Calculated properties

Sr2CdAs2 (Cmc21) was studied in HISS, where its calculated widest gap near the Fermi level equals 1.532 eV and its calculated gap between filled and empty levels equals 1.532 eV.

Within PBEsol, the point defect Vac_Al^× in Sc3InAl2N6 (P2/m) (periodic cell with 24 atoms) (remark: doubtful: this method may have relaxed the cell to another structure than the given one) is found to have a calculated widest gap near the Fermi level of 0.932 eV and a calculated gap between filled and empty levels of 0.000 eV.

Within DSH, the point defect Vac_Al^× (site 1 of 2) in ZnAl2SnO6 (R3) (periodic cell with 40 atoms) (remark: doubtful) is found to have a calculated widest gap near the Fermi level of 2.717 eV.

Within HSE06+D3(BJ), PtCl2Br2 (P-1) (remark: doubtful) is found to have a calculated widest gap near the Fermi level of 1.637 eV and a calculated gap between filled and empty levels of 1.637 eV.

Within r2SCAN, CsRhSe2 (R3m) is found to have a calculated widest gap near the Fermi level of 1.129 eV and a calculated gap between filled and empty levels of 1.129 eV.

Within DD-PBE0, the point defect Cu_Ca in Sr4CaO5 (I4/m) (on 1 of 4 sublattice sites) (remark: doubtful) is found to have a calculated widest gap near the Fermi level of 4.436 eV.

A neutral O interstitial in In2Ga2P3As (Fmm2) (32-atom cell) was studied in r²SCAN+D3(BJ), where its calculated widest gap near the Fermi level equals 1.144 eV and its calculated gap between filled and empty levels equals 1.144 eV.

The point defect In_Zn (site 3 of 3) in Zn3S2Se (Cmc21) (16.7% In doping) was studied in EV93 (remark: doubtful: the moment doesn't fit the electron count, so bands are partly filled on this k-mesh), where its calculated widest gap near the Fermi level equals 1.303 eV and its calculated gap between filled and empty levels equals 0.000 eV.

The point defect S_O (4-fold site) in KAgCO3 (potassium silver carbonate) (Ibca) (on 1 of 12 sublattice sites) was studied in DD-r²SCANH, where its calculated widest gap near the Fermi level equals 5.323 eV and its calculated gap between filled and empty levels equals 5.323 eV.

CsYIn2Br6 (R3) was studied in DD-r²SCANH, where its calculated widest gap near the Fermi level equals 4.595 eV and its calculated gap between filled and empty levels equals 4.595 eV.

Within HSE06, the point defect Vac_U^× in β-UCdO4 (periodic cell with 24 atoms) (remark: doubtful: the moment doesn't fit the electron count, so bands are partly filled on this k-mesh) is found to have a calculated widest gap near the Fermi level of 1.046 eV, a calculated gap between filled and empty levels of 0.000 eV, a net spin moment of the cell of 2.75 μB and a largest spin moment on one atom of 0.752 μB.

Within HSE06, the point defect Bi_Te (site 2 of 2) in Cd5STe4 (Cm) (on 1 of 12 sublattice sites) is found to have a calculated widest gap near the Fermi level of 0.860 eV and a calculated gap between filled and empty levels of 0.000 eV.

The point defect Ga_In^× (site 1 of 3) in In3Ga2P4Sb (P1) (periodic cell with 40 atoms) was studied in PBE0, where its calculated widest gap near the Fermi level equals 1.815 eV and its calculated gap between filled and empty levels equals 1.815 eV.

SrLaAgSe3 (C2/m) was studied in PBEsol, where its calculated widest gap near the Fermi level equals 0.815 eV and its calculated gap between filled and empty levels equals 0.815 eV.

C substituting for O (next to 3 Al) in MgAl2O4 (Cmcm) (1 in 24) was studied in PBE0, where its calculated widest gap near the Fermi level equals 3.193 eV, its calculated gap between filled and empty levels equals 3.193 eV, its net spin moment of the cell equals 2 μB and its largest spin moment on one atom equals 0.768 μB.

The point defect Sn_Al (site 2 of 2) in InAl2N3 (R3) (on 1 of 8 sublattice sites) was studied in PBEsol, where its calculated widest gap near the Fermi level equals 1.253 eV and its calculated gap between filled and empty levels equals 0.000 eV.

Within r²SCAN+D3(BJ)-ATM, the point defect Cu_i^× in CdZn6S7 (C2) (periodic cell with 28 atoms) is found to have a calculated widest gap near the Fermi level of 2.025 eV and a calculated gap between filled and empty levels of 0.000 eV.

Within HSE06, a neutral Si vacancy in ZnMnSiO5 (P-1) (32-atom cell) (remark: not the ground state; doubtful) is found to have a calculated widest gap near the Fermi level of 1.234 eV, a calculated gap between filled and empty levels of 1.234 eV, a net spin moment of the cell of 8 μB and a largest spin moment on one atom of 2.559 μB.

Within HSE06, CsLi2BiBr6 (R-3) is found to have a calculated widest gap near the Fermi level of 4.211 eV and a calculated gap between filled and empty levels of 4.211 eV.

Sn substituting for Si in BeAg2SiTe4 (I-4) (1 in 4) was studied in LDA, where its calculated widest gap near the Fermi level equals 0.647 eV and its calculated gap between filled and empty levels equals 0.647 eV.

In the lab, undoped Zn2SiO4 (willemite, R-3) shows a band gap of 5.4 eV. Within HSE12, N substituting for O (4-fold site) in Zn2SiO4 (P-3m1) (6.25% N) is found to have a calculated widest gap near the Fermi level of 3.465 eV, a calculated gap between filled and empty levels of 0.000 eV, a net spin moment of the cell of 1 μB and a largest spin moment on one atom of 0.495 μB.

The point defect Li_i^× in CrPSe4 (P-1) (periodic cell with 36 atoms) was studied in HSE06, where its calculated widest gap near the Fermi level equals 0.870 eV, its calculated gap between filled and empty levels equals 0.466 eV, its net spin moment of the cell equals 19 μB and its largest spin moment on one atom equals 3.558 μB.

The point defect N_O (next to 3 Sn) in Mn2Sn3O8 (C2/m) (on 1 of 16 sublattice sites) was studied in r2SCAN, where its calculated widest gap near the Fermi level equals 0.346 eV and its calculated gap between filled and empty levels equals 0.000 eV.

The point defect Si_P in FePO4 (iron phosphate) (C2) (on 1 of 4 sublattice sites) was studied in PBEsol, where its calculated widest gap near the Fermi level equals 1.303 eV and its calculated gap between filled and empty levels equals 0.000 eV.

Within HSE06, B substituting for Zn in ordered Cd0.25Hg0.5Zn0.25S (I-42m) (substituted fraction x = 1/4) is found to have a calculated widest gap near the Fermi level of 1.228 eV and a calculated gap between filled and empty levels of 0.000 eV.

The point defect Pt_Ni in Ca2NiWO6 (P21/c) (on 1 of 4 sublattice sites) was studied in HSE06, where its calculated widest gap near the Fermi level equals 1.825 eV, its calculated gap between filled and empty levels equals 1.825 eV, its net spin moment of the cell equals 6 μB and its largest spin moment on one atom equals 1.754 μB.

Experimentally, SrAl2O4 (P21) has a band gap of 6.5 eV. β-strontium aluminate (P63) was studied in HSE06, where its calculated widest gap near the Fermi level equals 5.820 eV and its calculated gap between filled and empty levels equals 5.820 eV.

Within r²SCAN0, a neutral N vacancy in Ba2RuN2 (I4/mmm) (25-atom cell) is found to have a calculated widest gap near the Fermi level of 0.816 eV, a calculated gap between filled and empty levels of 0.816 eV, a net spin moment of the cell of 3 μB and a largest spin moment on one atom of 1.010 μB.

Within LDA, V substituting for S in BaMgS2O8 (R-3) (25% V) is found to have a calculated widest gap near the Fermi level of 3.720 eV and a calculated gap between filled and empty levels of 0.000 eV.

The point defect Rb_i^× in RbSnCl2I (P-1) (periodic cell with 30 atoms) was studied in sX-LDA (remark: doubtful: a hybrid seldom loses a moment, so this one has probably kept a false state from its start), where its calculated widest gap near the Fermi level equals 2.060 eV, its calculated gap between filled and empty levels equals 0.000 eV, its net spin moment of the cell equals 0.000 μB and its largest spin moment on one atom equals 0.000 μB.

When undoped In2S3 (β, I41/amd) is measured, the band gap is 2.1 eV (indirect). The point defect Fe_In in epsilon-indium sulfide (on 1 of 16 sublattice sites) was studied in HISS, where its calculated widest gap near the Fermi level equals 2.321 eV, its calculated gap between filled and empty levels equals 2.321 eV, its net spin moment of the cell equals 5 μB and its largest spin moment on one atom equals 4.096 μB.

Within HSE12s, Hg3Zn2S5 (Cm) is found to have a calculated widest gap near the Fermi level of 1.099 eV and a calculated gap between filled and empty levels of 1.099 eV.